Simulation summary

crystal  symmetry  system  method  remark  result  measured
MnFe₄Al₃  P4/mmm  -1% uniaxial strain along [001]  DFT-PBEsol  -  calculated energy gap 0.00 eV  -
Cs₂PdHg₂Cl₈  C2/m  -  rVV10  -  lowest zone-centre optic mode frequency (negative when imaginary) 23.59 cm-1  -
LiVPtHg  F4̄3m  on the lattice of LiVPtZn  DFT (LDA)  -  bulk modulus B_0 291 GPa  -
Mn2NiMoO6  R3  at 6 GPa  DFT-HSE06  doubtful  magnetic moment 0.80 μB per atom  -
scheelite-type BaMoO4  I41/a  -  DFT-HSE06  doubtful  effective mass of electrons 2.16 m_e  -
gurimite (barium orthovanadate)  -  -  DFT-HSE06  -  volume 15.9 Å3/atom  volume 15.70 Å³/atom (diffraction)
ZrSn2S4Se2  C2/m  -  r2SCAN+D3(BJ)  -  volume 24.1 Å3/atom  -
LaHg2Cd  Fm-3m  -  PET-MAD-S 1.6 (machine-learned potential)  -  bulk modulus B_0 64 GPa  -
UBi₂O₆  P3̄m1  +1.5% biaxial strain in the (0001) plane, other dimensions held  DSH  -  calculated direct band gap 3.873 eV  -
VSn₂S₆  R3̄  on the lattice of NbSn2S6  r2SCAN+rVV10  -  mean distance to the closest neighbouring atom 2.441 Å; average of the 6 shortest interatomic distances from the V site 2.399 Å  -
orthorhombic cadmium titanate  Pnma  +0.8% uniaxial strain along [001]  DFT-HSE06  -  calculated direct band gap 3.685 eV; median energy of optical excitations 6.899 eV  unstrained CdTiO3 (Pnma): band gap 2.8 eV (powder, diffuse reflectance)
Al₅P₂Bi₃  Imm2  -  MACE-MPA-0 (machine-learned potential)  -  volume 27.2 Å3/atom  -
NpIn₃  Pm3̄m  -  SevenNet-l3i5 (machine-learned potential)  -  ΔH_f -0.01 eV atom⁻¹  -
ZrTe2  P63mc  +3.6% uniaxial strain along [11-20]  HSE06+D3(BJ)  -  calculated energy gap 0.00 eV  -
orthorhombic silicon phosphide  Cmc2₁  -  rev-vdW-DF2  -  ΔH_f -0.14 eV atom⁻¹  formation enthalpy -61.9 kJ/mol (298 K)
TiMo₂AlC₂ MAX phase  -  -  MS1  -  ΔH_f -0.45 eV atom⁻¹  -
Cu2Au3Sb  Cmmm  -  DFT-PBEsol  -  elastic Debye temperature θ_D 126.2 K  -
Nb2Ga  I4/mmm  -  PET-OMAD-S (machine-learned potential)  -  volume 16.8 Å3/atom  -
CrCo2Sn  Fm-3m  -  PBEsol+SOC  -  calculated energy gap 0.00 eV  -
CuBiO₂  Pma2  -  DFT (LDA)  -  lowest zone-centre optic mode frequency (negative when imaginary) -155.2 cm-1  -
K₂ScTlCl₆  R3  R3 order with 20% unlike pairs  DFT-PBEsol  -  ΔH_f -1.88 eV atom⁻¹  -
carbon disulfide (CS₂)  Cmce  -  r2SCAN+rVV10  -  volume 25.1 Å3/atom  -
Y₃Ru₂In  P4/mmm  -  HSE12s+SOC  -  calculated energy gap 0.00 eV  -
ordered Ba₀.₅Sr₀.₅Cd  R3m  -  MACE-MPA-0 (machine-learned potential)  -  ΔH_f -0.24 eV atom⁻¹  -